First-principles data

Formula; Symmetry; Case; Theory; Remark; Static dielectric constant; measured
orthorhombic MgZnO2; Pmc21, orthorhombic; uniaxial strain ε = +1% along [100]; GGA-PBEsol; -; 8; -
Ba2ZrTiO6; Fm-3m; at 10 GPa; GGA-PBE; doubtful; 66; -
Ga5AlN6; P3m1; -; GGA-PBE; -; 10; -
trigonal W2SSe3; P3m1, trigonal; uniaxial strain ε = -0.5% along [1-100]; PBE+D3(BJ); -; 13; -
orthorhombic SnGe2SiO8; Pmmm, orthorhombic; +1.5% biaxial strain in (001), no Poisson relaxation; GGA-PBE; doubtful; 23; -
cubic Cs3AlF6; -; +1% strain along [110], no Poisson relaxation; r2SCAN meta-GGA; doubtful: differences from other cells or methods may come from unequal k-meshes, smearings or other settings; 10; -
cubic ZrCoBi; F-43m, cubic; -; GGA-PBE; -; 31; -
orthorhombic Al4PAs3; Pmm2, orthorhombic; +2% (001) biaxial strain; GGA-PBEsol; doubtful; 12; -
quartz (SiO2); P3221, trigonal; under 4.5 GPa pressure; DFT-LDA; -; 5; SiO2 (quartz, P3121) at ambient pressure: static permittivity 4.68 (single crystal)
rhombohedral K4ZnP2; R-3m, rhombohedral; +4.5% (0001) biaxial strain; GGA-PBEsol; doubtful; 10; -
cubic Hf3SnO8; P-43m, cubic; -; r2SCAN meta-GGA; doubtful: two programs disagree under PBEsol; 35; Hf3SnO8 (alloy, Pbcn): static permittivity 13 (dielectric measurement)
rhombohedral InGa4AlP6; R3, rhombohedral; +1% (0001) biaxial strain; r2SCAN+D3(BJ); -; 11; -
O3-NaRhO2; R-3m, rhombohedral; -; GGA-PBEsol; -; 10; -
Li9P2N; R-3m; -1.5% biaxial strain in the (10-10) plane; GGA-PBEsol; -; 12; -
tetragonal BaPbTi2O6; I4mm, tetragonal; +2% (110) biaxial strain; GGA-PBE; -; 47; -
B1 AgCl; -; -; GGA-PBEsol; -; 12; static permittivity 12.3 (cerargyrite)
KO3Cl phase II; R3m; -; GGA-PBEsol; -; 6; KO3Cl (P21/m): static permittivity 5.1 (293 K)
zinc-blende CdS; F-43m; +2% uniaxial strain along [001]; PBE+D3(BJ); doubtful; 10; unstrained CdS (wurtzite, P63mc): static permittivity 9.12 (one of two values listed)
tetragonal CaTiO3; I4/mcm, tetragonal; -; DFT-LDA; -; 196; CaTiO3 (Pnma): static permittivity 160 (ceramic, at 1 kHz)
anatase-type SnO2; -; -; r2SCAN meta-GGA; -; 9; SnO2 (P42/mnm): static permittivity 12.6
orthorhombic Na6Cl5Br; Cmmm, orthorhombic; -0.5% (010) biaxial strain; GGA-PBE; -; 7; -
rutile HfO2; -; -; GGA-PBEsol; -; 26; HfO2 (phase not stated): static permittivity 25 (bulk value)
AlSb; F-43m; +2.4% biaxial strain in the (111) plane, other dimensions held; GGA-PBEsol; doubtful; 14; unstrained AlSb (F-43m): static permittivity 11.21 (300 K, from infrared measurement)
LiCl; P63mc; +3% shear strain between [0001] and [11-20]; GGA-PBEsol; -; 5; unstrained LiCl (NaCl type, Fm-3m): static permittivity 12 (infrared reflectivity oscillator fit)
phenacite-type Ge3N4; -; -; GGA-PBE; -; 10; Ge3N4 (phase not stated): static permittivity 6.5 (film)
orthorhombic Al3As2Sb; Imm2, orthorhombic; -; GGA-PBEsol; doubtful; 12; -
hexagonal Mg2SeS; P63mc, hexagonal; -; GGA-PBEsol; -; 7; -
MgZnSc4O8; F-43m; -; GGA-PBE; -; 17; -
CLYC (Cs2LiYCl6); -; -; GGA-PBE; -; 15; -
ordered chalcopyrite ZnSnP2; -; -; GGA-PBEsol; doubtful; 15; static permittivity 10 (chalcopyrite, 300 K)
wurtzite AlP; -; under 3 GPa pressure; GGA-PBEsol; -; 11; AlP (F-43m) at ambient pressure: static permittivity 9.8 (compilation)
rhombohedral YGaN2; R-3m, rhombohedral; -; GGA-PBEsol; -; 51; -